DFT results

Calculations on a neutral gold-on-zinc antisite in Au1 Y2 Zn1 (Fm$\bar{3}$m, #225) (supercell size: 32 atoms, reference: pure elements) with MACE-MPA-0 (machine-learned potential) yield a formation energy E$_f$ of -1.1 eV.
Calculations on the (100) surface of Hf2PdCu2 (P4/mbm) (3.4 Å film) with vdW-DF-C09 (remark: doubtful) yield a density of states within about 0.2 eV of the Fermi energy of 0.973 states/eV per atom.
With r²SCAN+rVV10, we obtain for Al1 Cu5 Ni2 Pt2 (C2, #5) a density of states within about 0.2 eV of the Fermi energy of 0.518 states/eV per atom.
Calculations on a neutral rubidium vacancy (next to 4 As, 2 Cs, 4 Cu and 5 Rb) in As2 Cs1 Cu2 Rb3 (Pm, #6) (supercell size: 32 atoms, reference: pure elements) with N12 (remark: doubtful: it includes the strain energy of another functional's geometry) yield a formation energy E$_f$ of 0.6 eV.
Calculations on phosphorus replacing tellurium in Cd2 Hg1 Se1 Te2 (C2, #5) (1 out of 8) with r2SCAN yield a substitution energy of 1.5 eV.
Calculations on C2 Cu1 N3 (Cmcm, #63) with MACE-MPA-0+D3(BJ) (machine-learned potential) yield a G$_H$ of 13.35 GPa, a Hill-averaged Young's modulus of 35.23 GPa and a ν (Hill average) of 0.320.
With PBEsol, we obtain for a (11$\bar{2}$0)-oriented surface of As1 Hg2 K2 Sb1 (P3m1, #156) (d$_{slab}$ = 7.0 Å) an ionization potential of 3.9 eV.
Calculations on a neutral iridium-on-hafnium antisite (14-fold site) in Hf6 Ir1 Sb2 (P31m, #157) (calculated in a cell of 27 atoms) with LDA yield a density of states within about 0.4 eV of the Fermi energy of 0.685 states/eV per atom.
Calculations on chlorine replacing sulfur (site 1 of 3) in a sheet of S3 Se1 Ta1 W1 (1 out of 18) with r²SCAN+SOC yield a density of states within about 0.4 eV of the Fermi energy of 0.310 states/eV per atom.
Calculations on sulfur replacing selenium in Ir2 Se4 Zn1 (I4$_1$/amd, #141) (1 out of 16) with r²SCANh yield a computed largest E$_g$ near the Fermi energy of 1.518 eV and a computed energy gap between occupied and unoccupied states of 1.518 eV.
With vdW-DF3-opt2, we obtain for Mo2 Pd3 (I4/mmm, #139) a density of states within about 0.2 eV of the Fermi energy of 0.910 states/eV per atom.
Calculations on palladium replacing iridium in Ir2 Ru1 Si2 (P$\bar{3}$m1, #164) (1 out of 12) with HSE06 yield a substitution energy of -0.1 eV.
Calculations on As4 Hf1 Pd4 Ti1 Zr1 (Pm, #6) with r2SCAN yield an a of 6.506 angstrom, a lattice constant b of 3.871 angstrom and a cell parameter along the c axis of 7.667 angstrom.
Calculations on a neutral copper-on-sulfur antisite in Cs2 Cu2 S1 Se1 (Amm2, #38) (calculated in a cell of 36 atoms) with GW (G0W0@r²SCAN) (remark: doubtful) yield a computed largest E$_g$ near the Fermi energy of 1.583 eV.
With r²SCAN+SOC, we obtain for the (010) surface of In5P2Sb3 (Immm) (11.5 Å film) a computed band gap of 0.0 eV.
With PBEsol, we obtain for Mg1 N1 Ni1 (P4/mmm, #123) a volume of 11 Å^3/atom.
With SevenNet-0 (machine-learned potential), we obtain for zinc replacing gallium (site 2 of 3) in Ga1 In1 N2 (Pm, #6) (1 out of 6) a substitution energy of 1.7 eV.
Calculations on Ba1 Cu2 Mg1 Si2 (P$\bar{3}$m1, #164) with HSE06 yield a density of states within about 0.4 eV of the Fermi energy of 0.389 states/eV per atom, a G$_H$ of 44.60 GPa, a Hill-averaged Young's modulus of 109.5 GPa, a C$_{11}$ of 145.6 GPa, a C$_{12}$ of 37.43 GPa and a C$_{13}$ of 31.33 GPa.
With HSE06, we obtain for a neutral ruthenium-on-nickel antisite (site 1 of 2) in Ni3 Ru1 Y4 (P4/mmm, #123) (supercell size: 32 atoms, reference: pure elements) (remark: doubtful: it includes the strain energy of another functional's geometry) a formation energy E$_f$ of -0.3 eV.
Calculations on the (0001) surface of Rh (R-3m) (19.6 Å film) with PBEsol yield a surface energy per unit area of 2.3 J m-2.
Calculations on manganese replacing copper in CuAu-type CuInS$_2$ (1 out of 8) with HSE06 (remark: doubtful: the moment doesn't fit the electron count, so bands are partly filled on this k-mesh) yield a computed largest E$_g$ near the Fermi energy of 0.981 eV, a computed energy gap between occupied and unoccupied states of 0.000 eV, a net spin magnetisation per cell of 4.75 μ_B and a largest local magnetic moment (spin contribution) of 4.433 μ_B. As measured, undoped CuInS2 (I-42d) has a band gap of 1.5 eV (optical absorption and thermoreflectance).
Calculations on a neutral Na vacancy in CsNaC2 (Pbcm) (32-atom cell) with r2SCAN yield a net spin magnetisation per cell of 1 μ_B and a largest local magnetic moment (spin contribution) of 0.041 μ_B.
Calculations on sulfur replacing tellurium (3-fold site) in Chevrel-phase Mo$_3$Te$_4$ (1 out of 16) with LDA yield a computed largest E$_g$ near the Fermi energy of 0.789 eV and a computed energy gap between occupied and unoccupied states of 0.041 eV. In experiments on undoped Mo3Te4 (hR15, R-3), the band gap is 0 eV (a metal, no gap).
Calculations on a (10$\bar{1}$0)-oriented surface of Bi1 F6 Fr2 (P$\bar{3}$m1, #164) (d$_{slab}$ = 11.4 Å) with HSE06 (remark: doubtful: it includes the strain energy of another functional's geometry) yield a surface energy per unit area of 0.1 J m-2.
With r2SCAN, we obtain for Pt6Al8Si (R-3) a volume of 16 Å^3/atom.
Calculations on a neutral native silicon interstitial in Ge1 Rh2 Si1 Sr2 (P4mm, #99) (calculated in a cell of 24 atoms) with optB88-vdW yield a density of states within about 0.4 eV of the Fermi energy of 0.444 states/eV per atom.
Calculations on wolframite-type NiMoO$_4$ (P2/c, #13) with HSE06 (remark: not the ground state) yield a computed largest E$_g$ near the Fermi energy of 3.104 eV, a computed energy gap between occupied and unoccupied states of 3.104 eV and a largest local magnetic moment (spin contribution) of 1.746 μ_B. As measured, NiMoO4 (P2/c) has a band gap of 1.7 eV (polycrystal, 295 K, optical reflectance edge). As measured, NiMoO4 (C2/m) has an ordered moment of 1.45 μB (for Ni, 1.5 K, neutron powder diffraction).
With HISS+SOC, we obtain for a (010)-oriented surface of Al1 Au4 Pd1 (Amm2, #38) (d$_{slab}$ = 6.0 Å) a computed band gap of 0.0 eV.
Calculations on Ge1 Si1 Sn2 (P6$_3$mc, #186) with PBEsol yield a formation energy of 0.1 eV/atom.
Calculations on a neutral zinc vacancy (site 2 of 3) in Ga3 Ge1 Sr2 Zn4 (C222, #21) (calculated in a cell of 30 atoms) with PBEsol yield a density of states within about 0.4 eV of the Fermi energy of 0.395 states/eV per atom.
With r2SCAN, we obtain for a neutral O vacancy (next to 2 Hf and 2 Zn) in Zn2HfO4 (Imma) (28-atom cell, from the pure elements) a formation energy E$_f$ of 5.7 eV.
Calculations on Fe3 Ni1 Pd4 (I4/mmm, #139) with r2SCAN yield a magnetization M of 1.5 Bohr magnetons per atom.